First-principles data

crystal & space group & system & method & cell volume per atom [Å3/atom] & measured \\
\hline
ordered Ga0.4Al0.6As0.6Sb0.4 & R3m & +1% biaxial strain in the (11-20) plane & SevenNet-l3i5 (machine-learned potential) & 26.7 & - \\
ordered Hg0.5Zn0.5Se & P3m1 & P3m1 order with 12% unlike pairs & Stillinger-Weber (force field) & 25.3 & - \\
hexagonal tungstic oxide & P6/mmm & -2% biaxial strain in the (10-10) plane & DFT (PBEsol) & 14.6 & unstrained WO3 (P6/mmm): volume = 14.99 Å³/atom (diffraction) \\
ordered Cd0.5Zn0.5Se & P3m1 & - & DFT (PBEsol) & 25.2 & - \\
CoN2 (cobalt dinitride) & P-3m1 & - & rev-vdW-DF2 & 8.4 & - \\
AgCu3In2 & Amm2 & +1.2% biaxial strain in the (001) plane & MACE-MPA-0 (machine-learned potential) & 16.6 & - \\
Se (elemental selenium) & P3121 & at 1.5 GPa & r2SCAN+rVV10+SOC & 24.9 & Se (P3121) at ambient pressure: volume = 26.10 Å³/atom (diffraction) \\
GeSi4C5 & R3m & +3% biaxial strain in the (0001) plane & PET-OMat-S (machine-learned potential) & 11.4 & - \\
Ba4AlSn3 & Pmm2 & +2.4% biaxial strain in the (001) plane & RPBE & 42.6 & - \\
HfNb & R-3m & - & DFT (PBE) & 20.4 & - \\
defect chalcopyrite zinc selenogallate & I-4 & - & PET-OMat-S (machine-learned potential) & 25.1 & - \\
Ni5Cu3Al4 & P3m1 & at 10 GPa & EAM (force field) & 11.9 & - \\
ordered GeS0.5Se0.5 & P1 & - & r2SCAN+rVV10 & 22.5 & - \\
ordered AlAs0.5Sb0.5 & R3m & - & DFT-LDA & 25.3 & - \\
SnGeSi & P3m1 & +2.4% uniaxial strain along [0001] & optB88-vdW & 27.3 & - \\
Mg2STe & P3m1 & - & DFT (PBEsol) & 27.5 & - \\